rutile SnO2, [001] axis strained uniaxially by +3.6%; r2SCAN; volume: 12.3 A^3/atom; vs experimental value: unstrained SnO2 (P42/mnm): volume = 11.92 Å³/atom (diffraction)
La2Co2GeSi (P4mm); r2SCAN+rVV10; volume: 20.0 A^3/atom